Computed values

PET-OMat-S (machine-learned potential) gives Mn3Ru3Pt2Ni2 (P4mm) (remark: not the ground state) a shear modulus (Hill average) of 83.66 GPa, a Young's modulus (Hill average) of 218.8 GPa, an elastic constant C11 of 313.6 GPa, an elastic constant C12 of 88.99 GPa, an elastic constant C13 of 160.0 GPa and an elastic constant C33 of 261.8 GPa.
HSE06 predicts that trigonal Ca3 O1 Te2 (P-3m1, no. 164) has a formation energy of -1.9 eV/atom.
r2SCAN predicts that tetragonal Ba1 Cl4 Sr1 (P4/mmm, no. 123) (remark: doubtful) has an electron effective mass of 0.75 m_e.
PBEsol+D3(BJ) gives triclinic Ge5 O16 Si3 (P1, no. 1) (pressurized to 6 GPa) a calculated band gap of 4.1 eV.
PBEsol gives trigonal Cd1 Se2 Zn1 (P3m1, no. 156) (-3.6% biaxial strain parallel to (0001)) a lattice constant a of 3.980 Å, a lattice constant c of 7.024 Å, a density of 5.787 g/cm³, a mean distance to the nearest neighbour of 2.466 Å, a shortest distance from Zn to its first shell of neighbours of 2.423 Å and a longest distance from Zn to its first shell of neighbours of 2.443 Å.
PBEsol predicts that tetragonal C1 Cd1 Ni2 Ru1 (P4/mmm, no. 123) has a density of states within about 0.2 eV of the Fermi level of 0.418 states/eV per atom.
M08-SO predicts that C20H10N4O2 (P-1) has a calculated smallest direct gap of 4.185 eV.
r2SCAN gives monoclinic As1 Ge1 La4 Se2 (P2/m, no. 10) a density of states within about 0.4 eV of the Fermi level of 0.307 states/eV per atom.
RPA@r2SCAN gives cubic Ru3 V1 (Pm-3m, no. 221) a formation energy of -0.1 eV/atom.
PBEsol gives cubic Cs2 F6 In1 Na1 (Fm-3m, no. 225) a volume of 17 Å³/atom. Experimentally, it has a volume of 17.65 Å³/atom (diffraction).
r2SCAN+SOC predicts that Pb2HfNbO6 (P4/mmm) (P4/mmm order with 67% unlike pairs) (remark: doubtful: it includes the strain energy of another functional's geometry) has an energy relative to the Fm-3m order of 3.236 meV/atom.
TPSS predicts that orthorhombic Au3 Si1 Y2 (Pmm2, no. 25) (remark: doubtful: it includes the strain energy of another functional's geometry) has a formation energy of -0.8 eV/atom.
r2SCAN predicts that rhombohedral Hf1 Ni2 Si2 Ti1 (R3m, no. 160) ((0001) in-plane biaxial strain of -1.5%, no out-of-plane cell relaxation) has an electron effective mass of 0.77 m_e.
TASK gives β-plumbous oxide a median energy of the optical transitions of 6.782 eV.
r2SCAN+rVV10 gives tetragonal B4 Cr1 Cu1 Nb4 (P4/m, no. 83) a density of states within about 0.2 eV of the Fermi level of 0.228 states/eV per atom.
PBEsol predicts that rhombohedral Co1 Cu5 Pt1 (R3m, no. 160) (-2.4% biaxial strain parallel to (0001)) has a magnetic moment of 0.2 μB/atom.
WC gives monoclinic Ag5 Au2 (C2/m, no. 12) ((100) in-plane biaxial strain of +2%, no out-of-plane cell relaxation) a density of states within about 0.2 eV of the Fermi level of 0.275 states/eV per atom.
HSE06 predicts that monoclinic La1 O1 Si1 (C2/m, no. 12) (cell parameters taken from GdSiO) has a calculated band gap of 0.9 eV.
BLYP predicts that TiCo2Si6 (P-3m1) has a density of states within about 0.2 eV of the Fermi level of 0.369 states/eV per atom.
SevenNet-l3i5 (machine-learned potential) gives TiRh7 (Fm-3m) (+1% biaxial strain in the (110) plane) a volume of 14 Å³/atom.
HSE06 gives tetragonal Be1 Ru1 Si1 (I4mm, no. 107) a formation energy of -0.7 eV/atom.
PBEsol+D3 gives monoclinic Cl4 K1 Sb1 (C2/m, no. 12) (remark: doubtful: it relaxed to a cell whose proportions differ from the given one's by over 8%) a lowest optical phonon at the zone centre (negative if imaginary) of 32.83 cm⁻¹.
PBEsol predicts that La6IrO12 (R-3) (+2% biaxial strain in the (0001) plane) has a largest spin moment on one atom of 1.533 μB, a median energy of the optical transitions of 5.963 eV, an energy relative to the unstrained cell of 8.029 meV/atom and a mean in-plane stress, positive in tension of 4.160 GPa.
vdW-DF2 gives monoclinic iron monosilicide (P21/c, no. 14) (uniaxial [100] strain of +1.6%, laterally clamped) a density of states within about 0.2 eV of the Fermi level of 0.915 states/eV per atom, a spin polarisation near the Fermi level of -46.76 %, a largest spin moment on one atom of 0.945 μB, an energy relative to the unstrained cell of 2.915 meV/atom and a uniaxial stress, positive in tension of 4.885 GPa.